{"formula": "TaSe2", "case": "sheet, -1% biaxial strain in its plane", "xc": "PET-OMat-S (machine-learned potential)", "remark": "without LO-TO splitting", "highest Γ-point phonon frequency [cm^-1]": 255}
{"formula": "GeZrO4", "sg": "Pc", "case": "keeping the HfZrO4 lattice", "xc": "RPBE", "computed lowest direct bandgap [eV]": 2.795}
{"formula": "In2SrP2", "sg": "P6_3/mmc", "xc": "PET-MAD-S 1.6 (machine-learned potential)", "V/N [Å³ per atom]": 26.4, "measured": "volume = 25.86 Å³/atom (90 K, diffraction)"}
{"formula": "WMoS2Se2", "sg": "P-6m2", "case": "-1.2% biaxial strain in the (0001) plane", "xc": "GFN1-xTB (tight binding)", "remark": "doubtful: it relaxed to a cell whose proportions differ from the given one's by over 8%; without LO-TO splitting", "highest Γ-point phonon frequency [cm^-1]": 444}
{"formula": "GaSbTe3", "sg": "Cm", "case": "external pressure of 1 GPa", "xc": "PBE+D3(BJ)", "V/N [Å³ per atom]": 28.0}
{"formula": "ordered ZnSn0.5Ge0.5O3", "sg": "R3", "case": "-2.4% biaxial strain parallel to (0001)", "xc": "optB88-vdW", "elastic strain energy [meV/atom]": 14.82, "avg. in-plane stress (+ = tension) [GPa]": -9.153}
{"formula": "PbPSe3", "sg": "P2_1/c", "xc": "DFT-PBEsol", "remark": "doubtful: it includes the strain energy of another functional's geometry", "ΔEf [eV per atom]": -0.30}
{"formula": "ZrTe2", "sg": "P6_3/mmc", "xc": "PBE+D2", "remark": "doubtful: it includes the strain energy of another functional's geometry", "energy relative to the 1T phase [meV/atom]": 115.4}
{"formula": "GeBi2S2Te2", "case": "free-standing 2D crystal, εyy = +3.2%, other strain components zero, y in-plane and ⊥ shortest lattice vector", "xc": "hybrid DFT (HSE06)", "remark": "doubtful", "ionization potential [eV]": 5.94}
{"formula": "RbCsTeI6", "sg": "F-43m", "case": "+4.5% axial strain in the [001] direction", "xc": "DFT-PBEsol", "computed lowest direct bandgap [eV]": 1.437}
{"formula": "1T-ZrSe2", "sg": "P-3m1", "xc": "SCAN", "remark": "doubtful: it includes the strain energy of another functional's geometry", "relative energy E_rel (reference: P42/nmc structure) [meV/atom]": -286.0}
{"formula": "ordered Ge0.25Sn0.75O", "sg": "Cm", "case": "external pressure of 2 GPa", "xc": "r2SCAN+rVV10", "V/N [Å³ per atom]": 15.9}
{"formula": "zinc-blende Sn0.5Ge0.5", "xc": "DFT-PBE", "remark": "doubtful: it includes the strain energy of another functional's geometry", "ΔEf [eV per atom]": 0.04}
{"formula": "Al5CuNi2Ru2", "sg": "P2/m", "case": "-1.2% axial strain in the [001] direction", "xc": "PET-OMat-S (machine-learned potential)", "elastic strain energy [meV/atom]": 0.991, "uniaxial stress σ (positive in tension) [GPa]": -2.062}
{"formula": "BeS2", "sg": "Cccm", "case": "+3% biaxial strain parallel to (001)", "xc": "PET-OMat-S (machine-learned potential)", "elastic strain energy [meV/atom]": 12.91, "avg. in-plane stress (+ = tension) [GPa]": 3.067}
{"formula": "Ru2WHf", "sg": "Pmmm", "xc": "SevenNet-l3i5 (machine-learned potential)", "compression modulus [GPa]": 207}
{"formula": "ordered Na0.5Li1.5S", "sg": "Fd-3m", "xc": "DFT (LDA)", "ε(0)": 11.1}
{"formula": "TiSi", "sg": "Cmmm", "case": "+0.8% axial strain in the [001] direction", "xc": "DFT (LDA)", "remark": "without LO-TO splitting", "highest Γ-point phonon frequency [cm^-1]": 364}
{"formula": "In4NPAs2", "sg": "R3m", "case": "-1.5% uniaxial strain along [0001]", "xc": "MACE-MPA-0 (machine-learned potential)", "elastic strain energy [meV/atom]": 1.703, "uniaxial stress σ (positive in tension) [GPa]": -1.441}
{"formula": "TiTe2", "sg": "Fd-3m", "xc": "DFT-PBEsol", "V/N [Å³ per atom]": 26.2, "measured": "TiTe2 (P-3m1): volume = 26.76 Å³/atom (diffraction)"}
{"formula": "ZrTiN2", "sg": "P-6m2", "xc": "DFT-PBE", "V/N [Å³ per atom]": 10.9}
{"formula": "ordered Cd0.5Zn0.5Se", "sg": "P-4m2", "xc": "r2SCAN+D3(BJ)", "computed VBM–CBM gap [eV]": 1.20, "measured": "Cd0.5Zn0.5Se (alloy, F-43m): band gap = 2.1 eV (experimental value quoted from Adachi's 2009 compilation)"}
{"formula": "PVO3", "sg": "P4mm", "case": "external pressure of 5 GPa", "xc": "DFT-PBEsol", "remark": "doubtful", "length of lattice vector c [Å]": 3.986}
{"formula": "Hf3Ge2", "sg": "P4/mbm", "xc": "CHGNet 0.3.0 (machine-learned potential)", "V/N [Å³ per atom]": 19.0}
{"formula": "gamma-Bi2Pt", "xc": "DFT-PBE", "ΔEf [eV per atom]": -0.22}
{"formula": "Co3BiLi4O8", "sg": "C2/m", "xc": "PBE+U", "length of lattice vector a [Å]": 10.48, "lattice parameter b [Å]": 6.111, "length of lattice vector c [Å]": 6.075, "cell angle beta (conventional cell) [°]": 124.6}
{"formula": "ordered Si0.5Sn0.5", "sg": "P3m1", "case": "+1.5% biaxial strain parallel to (0001)", "xc": "DFT-PBE", "V/N [Å³ per atom]": 28.5}
{"formula": "Ti2WHfO8", "sg": "Cmmm", "xc": "optB88-vdW", "net magnetization [μB/atom]": 0.15}
{"formula": "CeCu2SiGe", "sg": "I4mm", "xc": "DFT (LDA)", "computed VBM–CBM gap [eV]": 0.00}
{"formula": "Bi", "sg": "P4/nmm", "case": "external pressure of 3 GPa", "xc": "DFT (LDA)", "lowest optical phonon frequency at Γ (imaginary shown as negative) [cm^-1]": 15.54}
{"formula": "GeTe", "sg": "P6_3/mmc", "xc": "optB88-vdW", "compression modulus [GPa]": 47, "measured": "GeTe (R3m): bulk modulus = 36.7 GPa (resonant ultrasound spectroscopy at room temperature)"}
{"formula": "In2V3O8", "sg": "P4bm", "xc": "PBE+U", "net magnetization [μB/atom]": 0.08}